Computed values

Compound & Space group & System & Method & Calculated energy band gap [eV] & measured \\
\hline
Cs₂GeO₂Se & Pbcm, #57 & - & r2SCAN+rVV10 & 2.58 & - \\
CdGa₄As₄S & R3m, #160 & - & HSE06 & 1.33 & - \\
CaRhIn₄ & Pmma, #51 & - & r2SCAN & 0.00 & - \\
beta-K2SO4-type Ba₂SiO₄ & - & - & HSE06 & 6.42 & - \\
Ba₃Sn₂S₇ & P2₁/c, #14 & - & r2SCAN+rVV10 & 2.67 & - \\
InS & Pnnm, #58 & - & HSE06 & 2.20 & band gap = 1.9 eV (single crystal, 300 K, optical measurements) \\
hexagonal perovskite Ba₅Nb₄O₁₅ & - & - & an optimally tuned hybrid with spin-orbit coupling & 4.65 & band gap = 3.78 eV (powder, diffuse reflectance) \\
cubic spinel ZnIn₂O₄ & - & - & HSE06 & 2.95 & - \\
Rb2HfTe3O12 & R-3m & - & r2SCAN & 2.40 & - \\
tetragonal Sr₂ZnMoO₆ & - & - & r2SCAN & 2.51 & band gap = 2.7 eV (powder, diffuse reflectance) \\
ZrFe4Si2 & P42/mnm & no spin & r2SCAN & 0.00 & - \\
LuBi₃O₆ & R3̄, #148 & - & HSE06 & 3.45 & - \\
Ag2InGaS4 & I-4 & - & DD-r2SCANH with spin-orbit coupling & 2.15 & - \\
pyrochlore La₂Hf₂O₇ & Fd3̄m, #227 & - & HSE06 & 5.98 & La2Hf2O7 (Fd-3m): band gap = 5.6 eV (film, photoconductivity) \\
Mn₃Co₄Al & I4/mmm, #139 & - & r2SCAN & 0.00 & - \\
HfZr₂N & C222₁, #20 & - & r2SCAN & 0.00 & - \\